Calculated properties

In<sub>5</sub>GaSb<sub>6</sub> (P-4m2) by PET-MAD-S 1.6+D3(BJ) (machine-learned potential) (remark: without LO-TO splitting) → highest phonon wavenumber at q = 0 (without LO–TO splitting) 205 cm^-1
InGa2P3 (I-4m2) by r²SCAN (remark: doubtful: it includes the strain energy of another functional's geometry) → enthalpy of formation -0.44 eV atom⁻¹
HfZr3N4 (P-3m1), P-3m1 order with 25% unlike pairs by PET-OMat-S (machine-learned potential) → average volume per atom 12.0 Å^3/atom
In<sub>2</sub>Ga<sub>2</sub>SeTe<sub>3</sub> (Fmm2), +1.5% uniaxial strain along [010] by GGA-PBE → a 6.700 Å, lattice constant b 12.14 Å, unit cell dimension c 12.03 Å, mass per unit volume 5.638 g/cm3, avg. NN distance r<sub>NN</sub> 2.768 Å, smallest first-neighbour distance of tellurium 2.684 Å
Zr<sub>5</sub>C<sub>2</sub>N<sub>3</sub> (C2/m) by GGA-PBEsol → computed band gap 0.00 eV
bcc In by GGA-PBEsol → average DOS within approximately ±0.2 eV of the Fermi level 0.473 states/eV per atom
ordered Sn<sub>0.25</sub>Si<sub>0.75</sub> (R3m) by HSE06@PBE → computed smallest direct gap 0.915 eV
B1 TaC, +0.75% uniaxial strain along [111] by GGA-PBEsol → average volume per atom 11.0 Å^3/atom [observed: unstrained TaC (Fm-3m): volume = 11.04 Å³/atom (diffraction)]
Ga<sub>2</sub>PCl (R-3m) by PET-OMat-S (machine-learned potential) → enthalpy of formation -0.36 eV atom⁻¹
Al<sub>3</sub>B<sub>5</sub>N<sub>8</sub> (Pmm2), at 4 GPa by HSE06@PBE → computed band gap 3.88 eV
TaFe6Si6 (P6/mmm) by GGA-PBE (remark: not the ground state) → mass per unit volume 7.190 g/cm3, avg. NN distance r<sub>NN</sub> 2.418 Å, a 4.854 Å, unit cell dimension c 7.747 Å, average distance from the Ta site to its 20 nearest neighbors 2.970 Å
cubic perovskite CaZrO<sub>3</sub>, started as Cmmm by HSE06@PBE → computed band gap 5.20 eV
ordered Mg<sub>0.5</sub>Zn<sub>0.5</sub>Se (R3m) by PBE0 → computed smallest direct gap 3.427 eV
Hf<sub>3</sub>Si<sub>3</sub>N<sub>8</sub> (C2), at 20 GPa by r²SCAN → average volume per atom 10.5 Å^3/atom
VCrSe<sub>2</sub> (C2/m), +2% biaxial strain in the (001) plane by GGA-PBEsol → magnetization M 0.00 Bohr magnetons per atom
NiAgAl<sub>3</sub> (P3m1), +1.2% biaxial strain in the (0001) plane by r2SCAN+rVV10 → average volume per atom 15.7 Å^3/atom